Within DFT (PBE), the Hf_Ti defect in face-centered cubic titanium (1 in 27) is found to have a density of states within about 0.4 eV of the Fermi level of 1.613 states/eV per atom.

monoclinic Nb1 P2 Ta1 [Cm] was studied in PBE+SOC, where its density of states within about 0.4 eV of the Fermi level equals 0.213 states/eV per atom.

modderite (cobalt monoarsenide) was studied in DFT (PBE), where its density of states within about 0.4 eV of the Fermi level equals 0.574 states/eV per atom, its spin polarisation near the Fermi level equals 9.09 % and its largest spin moment on one atom equals 0.269 μB.

Within DFT (PBEsol), Ni substituting for Ru in RuCoSi [P-62m] (11.1% Ni) is found to have a density of states within about 0.4 eV of the Fermi level of 1.066 states/eV per atom, a spin polarisation near the Fermi level of -25.90 % and a largest spin moment on one atom of 1.215 μB.

Within revTPSS, a neutral Ge vacancy (site 4 of 5) in Si6CGe5 [P3m1] (36-atom cell) is found to have a density of states within about 0.4 eV of the Fermi level of 0.226 states/eV per atom.

The Co_Ru defect in orthorhombic ruthenium diboride (1 in 8) was studied in DFT (PBEsol), where its density of states within about 0.4 eV of the Fermi level equals 0.305 states/eV per atom.

Within optB88-vdW, cubic Ga4 Mn1 [Im-3m] is found to have a density of states within about 0.4 eV of the Fermi level of 0.372 states/eV per atom and a largest spin moment on one atom of 1.131 μB. Experiment gives Ga4 Mn1 (Im-3m) an ordered moment of 0.8 μB (cubic PtHg4 type, for Mn, 1.5 K, neutron powder diffraction).

Within DFT (LDA), a neutral Al vacancy (12-fold site) in LuThAl6 [P-6m2] (24-atom cell) is found to have a density of states within about 0.4 eV of the Fermi level of 0.394 states/eV per atom.

Mg substituting for Sc in La3ScGe3 [P-6m2] (1 in 4) was studied in DFT (r2SCAN), where its density of states within about 0.4 eV of the Fermi level equals 0.421 states/eV per atom.

Al substituting for Si (next to 1 Mo, 5 Pt and 2 Si) in MoPt2Si3 [Pmc21] (1 in 12) was studied in r²SCAN+SOC, where its density of states within about 0.4 eV of the Fermi level equals 0.186 states/eV per atom.

tetragonal C1 Ge1 Si2 [P-4m2] was studied in DFT (PBE), where its density of states within about 0.4 eV of the Fermi level equals 0.182 states/eV per atom.

The W_Ta defect (next to 4 Nb and 4 Ta) in cubic Nb1 Ta3 [Fm-3m] (1 in 24) was studied in WC, where its density of states within about 0.4 eV of the Fermi level equals 1.284 states/eV per atom.

Within DFT (PBEsol), the O_N defect (next to 2 Hf and 4 Zr) in monoclinic Hf1 N2 Zr1 [C2/m] (12.5% O) is found to have a density of states within about 0.4 eV of the Fermi level of 0.308 states/eV per atom.

Zn substituting for In in Nb4InC3 [P63/mmc] (25% Zn) was studied in DFT (PBE), where its density of states within about 0.4 eV of the Fermi level equals 0.283 states/eV per atom.

Pd substituting for Au (next to 10 Au and 2 Sn) in Au5Sn [R32] (20% Pd) was studied in PW91, where its density of states within about 0.4 eV of the Fermi level equals 0.335 states/eV per atom.

O substituting for S in NbSnS2 [P63/mmc] (25% O) was studied in DFT (r2SCAN), where its density of states within about 0.4 eV of the Fermi level equals 0.292 states/eV per atom.

K2PbP3 [R-3m] was studied in DFT (PBE) (remark: doubtful), where its density of states within about 0.4 eV of the Fermi level equals 0.328 states/eV per atom.

Within DFT (PBE), the Nb_Hf defect (15-fold site) in hexagonal Hf5 Si3 [P63/mcm] (5% Nb) is found to have a density of states within about 0.4 eV of the Fermi level of 0.535 states/eV per atom.

monoclinic Hf2 N6 V1 Zr3 [C2] was studied in DFT (PBEsol), where its density of states within about 0.4 eV of the Fermi level equals 0.389 states/eV per atom.

The Fe_Al defect (next to 8 Ni and 4 Pt) in orthorhombic Al2 Ni3 Pt3 [Pmmm] (under +2.4% of biaxial strain in the (001) plane, 12.5% Fe) was studied in DFT (PBE), where its density of states within about 0.4 eV of the Fermi level equals 0.752 states/eV per atom, its spin polarisation near the Fermi level equals -30.92 %, its net spin moment of the cell equals 9.606 μB and its largest spin moment on one atom equals 3.081 μB.

Within DFT (r2SCAN), trigonal Hf1 N3 Ti1 Zr1 [P3m1] (under +1.5% of biaxial strain in the (0001) plane) is found to have a density of states within about 0.4 eV of the Fermi level of 0.333 states/eV per atom.

Within DFT (LDA), rhombohedral C1 Ge3 Si4 [R3m] is found to have a density of states within about 0.4 eV of the Fermi level of 0.099 states/eV per atom.

Within DFT (r2SCAN), bcc elemental iron is found to have a density of states within about 0.4 eV of the Fermi level of 0.774 states/eV per atom, a spin polarisation near the Fermi level of -65.19 % and a largest spin moment on one atom of 2.719 μB. Experiment gives Fe (Im-3m) an ordered moment of 2.175 μB (α, for Fe, 300 K, spin moment).

The W_Nb defect in hexagonal Hf1 N2 Nb1 [P-6m2] (25% W) was studied in DFT (PBEsol), where its density of states within about 0.4 eV of the Fermi level equals 0.352 states/eV per atom.

Within revPBE, monoclinic Mo1 Si4 W1 [P21/m] is found to have a density of states within about 0.4 eV of the Fermi level of 0.120 states/eV per atom.

Within DFT (r2SCAN), rocksalt hafnium(IV) carbide is found to have a density of states within about 0.4 eV of the Fermi level of 0.126 states/eV per atom.

Within DFT (PBEsol), the neutral V_Ni defect (site 2 of 4) in monoclinic Co1 Ni4 Si4 Ti3 [Pm] (24-atom cell) is found to have a density of states within about 0.4 eV of the Fermi level of 0.797 states/eV per atom.

Within DFT (LDA), the neutral V_O defect (site 4 of 4) in orthorhombic Cd1 O6 Sn5 [Pmm2] (24-atom cell) (remark: doubtful: this method may have relaxed the cell to another structure than the given one) is found to have a density of states within about 0.4 eV of the Fermi level of 0.156 states/eV per atom.

Within vdW-DF, the Zr_Nb defect in hexagonal Ba1 Nb1 S3 [P63/mmc] (1 in 6) (remark: doubtful) is found to have a density of states within about 0.4 eV of the Fermi level of 0.219 states/eV per atom.

The Ge_Si defect (6-fold site) in hexagonal Nb1 Re1 Si1 [P-62m] (16.7% Ge) was studied in DFT (PBE), where its density of states within about 0.4 eV of the Fermi level equals 0.624 states/eV per atom.

Within DFT (PBE), the Bi_Nb defect in hexagonal Mo1 N2 Nb1 [P63/mmc] (1 in 8) is found to have a density of states within about 0.4 eV of the Fermi level of 0.324 states/eV per atom.

The (11-20) surface of nickeline (NiAs) [P63/mmc] (9.1 Å film) was studied in DFT (LDA), where its density of states within about 0.4 eV of the Fermi level equals 0.591 states/eV per atom.